{"compound": "AlGaH6", "space_group": "Imma, no. 74", "method": "AM05", "theoretical bandgap energy [eV]": 0.9}
{"compound": "As8GaIn7", "space_group": "Pmm2, no. 25", "system": "N substitutional on As (site 5 of 6), site fraction 1/16", "method": "DFT-r2SCAN", "a-axis lattice constant [Å]": 4.236, "length of lattice vector b [Å]": 8.506, "length of lattice vector c [Å]": 11.88, "average bond length at the dopant site (4 nearest neighbors) [Å]": 2.186, "change in cell volume per atom [%]": -3.568}
{"compound": "Pb2SSe", "space_group": "R-3m", "system": "(11-20) surface, 8.5 Å film", "method": "DFT-PBEsol", "ionisation energy [eV]": 4.7}
{"compound": "GeMgMn (001)", "space_group": "P4/nmm, no. 129", "system": "d_slab = 19.3 Å", "method": "DFT-PBE", "remark": "doubtful: it includes the strain energy of another functional's geometry", "surface formation energy [J/m²]": 0.9}
{"compound": "GeIrPtSi", "space_group": "Pmc21, no. 26", "method": "r2SCAN+SOC", "remark": "doubtful: it includes the strain energy of another functional's geometry", "ΔE_f [eV per atom]": -0.6}
{"compound": "HfSi4Ti (001)", "space_group": "P2/c, no. 13", "system": "d_slab = 12.1 Å", "method": "PET-OMat-S (machine-learned potential)", "surface formation energy [J/m²]": 1.6}
{"compound": "AlInO3", "space_group": "P63/mmc", "system": "(10-10) surface, 11.3 Å film", "method": "DFT-r2SCAN", "surface formation energy [J/m²]": 1.2}
{"compound": "Pd4Ni2SnGe2", "space_group": "Pm", "method": "optB88-vdW", "density of states within about 0.4 eV of the Fermi energy [states/eV per atom]": 0.329}
{"compound": "CdMgO6Sn2", "space_group": "R3, no. 146", "system": "Al substitutional on Sn (site 2 of 2), 12.5% Al doping", "method": "DFT-PBE", "net magnetic moment of the simulation cell (spin only) [μ_B]": 1, "highest spin magnetic moment among all atomic sites [μ_B]": 0.119}
{"compound": "Bi4S3Te3", "space_group": "Cm, no. 8", "method": "PET-MAD-S 1.6+D3(BJ) (machine-learned potential)", "remark": "without LO-TO splitting", "highest Γ-point phonon frequency [cm-1]": 229}
{"compound": "rocksalt rubidium hydride", "expt.": "optical gap = 4.91 eV (at an unstated temperature, by optical transmission)", "method": "DFT-PBEsol", "theoretical smallest valence-to-conduction band gap at the same k-point [eV]": 2.683}
{"compound": "In2GaAsSb2", "space_group": "Imm2", "method": "PBE+D3", "ΔE_f [eV per atom]": -0.2}
{"compound": "3R-calcium disilicide", "space_group": "R-3m, no. 166", "system": "neutral Si monovacancy, 48-atom supercell at -1.2% (0001) epitaxial strain", "method": "DFT-PBE", "remark": "doubtful: the average over energy may be far from the value at the Fermi level itself, and can even change the other way", "density of states within about 0.4 eV of the Fermi energy [states/eV per atom]": 0.283}
{"compound": "BeMg2S2Se", "space_group": "P3m1, no. 156", "system": "neutral Be monovacancy, vs. pure elements, 24 atoms/cell", "method": "MS2", "remark": "doubtful: it includes the strain energy of another functional's geometry", "formation enthalpy [eV]": 3.9}
{"compound": "CdTi (100)", "space_group": "P4/nmm, no. 129", "system": "d_slab = 8.6 Å", "method": "DFT-PBEsol", "mean NN distance [Å]": 2.762, "z_max − z_min of the slab's atomic positions [Å]": 6.841, "shortest interatomic distance d_min [Å]": 2.654}
{"compound": "PbS2Sn", "space_group": "P21/m, no. 11", "expt.": "PbS2Sn (Pnma): optical gap = 1.05 eV", "method": "DFT-HSE06", "remark": "doubtful: the cells may differ in a second way, such as a distortion that only some of them made, so their differences needn't come from the stated change", "theoretical bandgap energy [eV]": 1.1}
{"compound": "CdBe4Se5", "space_group": "I-4m2", "system": "(100) surface, 5.6 Å film", "method": "MACE-MPA-0+D3(BJ) (machine-learned potential)", "surface formation energy [J/m²]": 0.6}
{"compound": "PbO", "space_group": "P4/nmm", "system": "sheet, 3 layers", "method": "rVV10", "E_vac − E_CBM [eV]": 2.8}
{"compound": "HfN2W", "space_group": "P-6m2, no. 187", "method": "DFT-PBEsol", "a-axis lattice constant [Å]": 2.941, "length of lattice vector c [Å]": 5.669}
{"compound": "Cd2Se2TeZn", "space_group": "Cm, no. 8", "system": "neutral Se monovacancy (next to 1 Cd and 3 Zn), 36-atom supercell", "method": "DFT-HSE06", "theoretical largest gap near E_F [eV]": 1.782, "theoretical energy gap between occupied and unoccupied states [eV]": 1.782}
{"compound": "Ge5S7Se3", "space_group": "P3m1, no. 156", "system": "Cl substitutional on S (site 6 of 7), 3.57% Cl doping", "method": "DFT-r2SCAN", "density of states within about 0.4 eV of the Fermi energy [states/eV per atom]": 0.162}
{"compound": "AuCuO", "space_group": "Cmme", "system": "neutral Au vacancy, 24-atom cell, from the pure elements", "method": "MACE-MPA-0 (machine-learned potential)", "remark": "doubtful: it relaxed to a cell whose proportions differ from the given one's by over 8%", "formation enthalpy [eV]": -0.3}
{"compound": "Cd5AgIn2", "space_group": "I4/mmm", "method": "DFT-r2SCAN", "density of states within about 0.4 eV of the Fermi energy [states/eV per atom]": 0.329}
{"compound": "zirconium orthogermanate (100)", "space_group": "Cmmm, no. 65", "system": "d_slab = 6.5 Å", "method": "DFT-PBE", "ionisation energy [eV]": 7.7}
{"compound": "HfO8Ti3", "space_group": "P-4m2, no. 115", "system": "neutral O monovacancy (site 3 of 4), 48-atom supercell", "method": "DFT-PBEsol", "remark": "doubtful: the moment doesn't fit the electron count, so bands are partly filled on this k-mesh", "net magnetic moment of the simulation cell (spin only) [μ_B]": 1.333, "highest spin magnetic moment among all atomic sites [μ_B]": 0.141}
{"compound": "Li2Pd4SnZn", "space_group": "R-3m, no. 166", "system": "In substitutional on Zn, site fraction 1/4", "method": "DFT-PBEsol", "density of states within about 0.4 eV of the Fermi energy [states/eV per atom]": 0.383}
{"compound": "TiGeSi2C2Sn2", "space_group": "P3m1", "method": "DFT-PBEsol", "net magnetization [μB per atom]": 0.3}
{"compound": "Cu2TlSe2", "space_group": "I4/mmm", "method": "DFT-PBEsol", "density of states within about 0.2 eV of the Fermi energy [states/eV per atom]": 0.449}
{"compound": "Ta6GeSi", "space_group": "Pm-3", "system": "In substituting for Si, 1 in 4", "method": "DFT-r2SCAN", "substitutional energy [eV]": 1.3}
{"compound": "AgAl2CuSe4", "space_group": "I-4, no. 82", "method": "DFT-PBEsol", "ΔE_f [eV per atom]": -0.6}
{"compound": "L12 Ni3Pt (111)", "space_group": "Pm-3m, no. 221", "system": "d_slab = 4.2 Å", "method": "DFT-PBE", "density of states within about 0.2 eV of the Fermi energy [states/eV per atom]": 1.601, "electron spin polarization in an energy window around E_F [%]": -79.44, "highest spin magnetic moment among all atomic sites [μ_B]": 0.782}
{"compound": "BaO9Sr2Ti3", "space_group": "P4/mmm, no. 123", "system": "neutral O self-interstitial, 30-atom supercell", "method": "DFT-HSE06", "net magnetic moment of the simulation cell (spin only) [μ_B]": 2}